Simulation summary

With r²SCAN, we obtain for YScSi<sub>2</sub>O<sub>7</sub> in C2, #5 a mean electron mass of 1.92 m_e.
With r²SCAN, we obtain for ZrTi<sub>3</sub>O<sub>8</sub> in P-4m2, #115 ((110) plane strained biaxially by -3.6%) a strain normal to the (110) plane of 4.054 %.
With PBE+U, we obtain for K4Ni2O5 in P21/c a lattice constant a of 6.451 Å, a lattice constant b of 5.906 Å, a lattice constant c of 9.983 Å and a β of the conventional cell of 103.4 °.
Calculations on WVO<sub>4</sub> in P-6m2, #187 with PBE+U yield a net moment of 0.18 μB/atom.
With PET-OMat-S (machine-learned potential), we obtain for cadmium selenochromite spinel an energy of formation of -0.57 eV/atom.
Calculations on NiPS<sub>3</sub> (nickel thiophosphate) in C2/m, #12 with vdW-DF-cx yield a net moment of 0.00 μB/atom.
Calculations on CdHg5Te6 in C2 with DFT-LDA yield a bulk modulus of 35 GPa.
Calculations on SrHfRu<sub>4</sub>Si<sub>4</sub> in C2/m, #12 ((010) plane strained biaxially by +0.8%) with RPBE yield a density of states within about 0.2 eV of the Fermi level of 0.493 states/eV per atom.
With GGA-PBE, we obtain for YZr<sub>2</sub>Ni<sub>3</sub>Al<sub>3</sub> in Ima2, #46 an energy of formation of -0.65 eV/atom.
Calculations on GaAl2BN4 in Pm with GGA-PBE yield a lattice constant a of 4.890 Å, a lattice constant b of 3.023 Å, a lattice constant c of 5.241 Å, a density of 4.083 g/cm³, a mean distance to the nearest neighbour of 1.748 Å and a β of the conventional cell of 90.28 °.
In experiments on unstrained MoSi2 (I4/mmm), the highest zone-centre phonon is 440 cm⁻¹ (Raman scattering). Calculations on alpha-moly disilicide in I4/mmm, #139 (-2.4% uniaxial deformation along [001]) with PET-MAD-S 1.6 (machine-learned potential) (remark: without LO-TO splitting) yield a top optical phonon of 462 cm-1.
In experiments on Au (Fm-3m), the transverse speed of sound is 1.2 km/s (293 K, hard-drawn) and the Debye temperature is 164 K (calorimetric, low temperature). Calculations on Au in Fm-3m with GGA-PBEsol yield a transverse speed of sound in a polycrystal of 1.116 km/s and an elastic Debye temperature of 147.0 K.